Simulation summary

hcp Cu by DFT-LDA => volume 11.1 Å³/atom [experiment: Cu (Fm-3m): volume = 11.83 Å³/atom (diffraction)]
Mg2PbSeTe2 (Cm) by DFT (PBEsol) => volume 33.4 Å³/atom
CaO2 (I4/mmm) by PET-OMat-S (machine-learned potential) => volume 12.8 Å³/atom
Al2Ga2O8Sn (C2/m) by revPBE => volume 11.7 Å³/atom
WMoS4 (P-6m2) by PET-MAD-S 1.6+D3(BJ) (machine-learned potential) => volume 17.9 Å³/atom
Te-I, -1% biaxial strain in the (0001) plane by DFT-LDA => volume 30.7 Å³/atom [experiment: unstrained Te (P3121): volume = 33.94 Å³/atom (diffraction)]
rock salt SeSn, -1.5% uniaxial strain along [001] by r2SCAN meta-GGA => volume 26.9 Å³/atom [experiment: unstrained SeSn (Fm-3m): volume = 27.27 Å³/atom (diffraction)]
Mo3S6Se2W (P3m1), +4.5% biaxial strain in the (0001) plane by GFN1-xTB (tight binding) => volume 19.4 Å³/atom